Simulation summary

Task: estimate the r2SCAN result for ordered Ge1.5Sn1.5N4 (No. 174).
Answer: computed maximum bandgap in the neighbourhood of the Fermi energy 0.947 eV and computed energy gap between occupied and unoccupied states 0.947 eV

Q: What does r2SCAN+rVV10 give for the Si_Sn (q = 0) defect in ordered Sn0.125Si0.375Ge0.5 (No. 25) (supercell size: 32 atoms)?
A: The computed maximum bandgap in the neighbourhood of the Fermi energy is 0.643 eV and the computed energy gap between occupied and unoccupied states is 0.643 eV.

Q: What does PBE0 give for the V_Si (q = 0) defect (site 6 of 8) in GeSi2 (No. 6) (supercell size: 24 atoms)?
A: The computed maximum bandgap in the neighbourhood of the Fermi energy is 1.621 eV and the computed energy gap between occupied and unoccupied states is 1.621 eV.

Task: estimate the LDA result for Hf3S5Se (No. 156).
Answer: computed maximum bandgap in the neighbourhood of the Fermi energy 0.357 eV and computed energy gap between occupied and unoccupied states 0.357 eV
When Hf3S5Se (alloy, P-3m1) is measured, the band gap is 1.73 eV (300 K, optical absorption edge).

Task: estimate the HSE03 result for a neutral S vacancy in GaS (R-3m) (under +2.4% of biaxial strain in the (0001) plane, 52-atom cell).
Answer: computed maximum bandgap in the neighbourhood of the Fermi energy 1.239 eV and computed energy gap between occupied and unoccupied states 1.239 eV
As measured, GaS (3-layer polytype, R-3m) has a band gap of 2.55 eV (film, room-temperature photoluminescence).

Task: estimate the r2SCAN+rVV10 result for the Br_S defect in wurtzite cadmium sulphide (No. 186) (1/18 substitution).
Answer: computed maximum bandgap in the neighbourhood of the Fermi energy 1.573 eV and computed energy gap between occupied and unoccupied states 0.000 eV
Experiment gives undoped CdS (P63mc) a band gap of 2.42 eV.

Task: estimate the PBEsol result for the F_O defect (site 1 of 2) in Mg2CdO3 (No. 71) (doped with 16.7% fluorine).
Answer: computed maximum bandgap in the neighbourhood of the Fermi energy 0.835 eV and computed energy gap between occupied and unoccupied states 0.000 eV

Q: What does PBE give for SiO2 (C2)?
A: The computed maximum bandgap in the neighbourhood of the Fermi energy is 5.746 eV and the computed energy gap between occupied and unoccupied states is 5.746 eV.
In experiments on SiO2 (quartz, P3121), the band gap is 9.0 eV (approximate).